Computed values

Pb4CdSeTe4 (I4/mmm)
functional: WC
calculated minimum direct energy gap: 0.883 eV

NpIn3 (Pm-3m)
functional: PBEsol
V/N: 23.6 Å^3/atom

simple cubic As
functional: PBEsol+D3(BJ)
D(E) averaged from about 0.4 eV below to about 0.4 eV above EF: 0.301 states/eV per atom

S (P3_221), 1.5 GPa
functional: r²SCAN0
calculated minimum direct energy gap: 4.098 eV

C8H9NSe (P-1), +0.75% biaxial strain in the (001) plane
functional: PET-OMat-S+D3(BJ) (machine-learned potential)
remark: doubtful: the cell isn't fully relaxed
E_strained − E_unstrained: 0.054 meV/atom
mean in-plane stress σ∥ (positive = tensile): 0.066 GPa

CoSbS (P21/c)
functional: rMGGAC
calculated minimum direct energy gap: 0.645 eV
expt.: CoSbS (pararammelsbergite type, Pbca): band gap 0.5 eV (thermal gap, from data above 600 K, resistivity vs temperature)

Ca2YO3 (P-3m1)
functional: PBEsol
remark: without LO-TO splitting
highest optical phonon frequency at Γ: 442 cm⁻¹

CsTiSe2 (C2/c), -3% biaxial strain in the (100) plane
functional: r²SCAN
remark: doubtful
harmonic average of the effective mass of holes over crystal directions: 4.468 m_0

TaW4MoC6 (P3m1), on the lattice of TaW4MoN6
functional: r²SCAN-L
D(E) averaged from about 0.4 eV below to about 0.4 eV above EF: 0.291 states/eV per atom

MnP-type VS, (010) biaxial strain, ε = -0.8%
functional: r²SCAN
V/N: 13.4 Å^3/atom
expt.: unstrained VS (Pnma): volume 14.11 Å³/atom (diffraction)

Mg2HgZnS4 (Cm), +3% biaxial strain in the (010) plane, other dimensions held
functional: HSE06
calculated minimum direct energy gap: 2.160 eV
median of the energy distribution of optical transitions: 7.190 eV
E_strained − E_unstrained: 17.07 meV/atom
mean in-plane stress σ∥ (positive = tensile): 3.882 GPa

Hf3Zr3GeSi2 (P-62m), (11-20)-plane biaxial strain: +1.5%, cell clamped out of plane
functional: r²SCAN
average distance from each atom to its closest neighbor: 2.801 angstrom
min. Si–1NN distance: 2.781 angstrom
longest center-to-vertex distance in the Si coordination polyhedron: 2.963 angstrom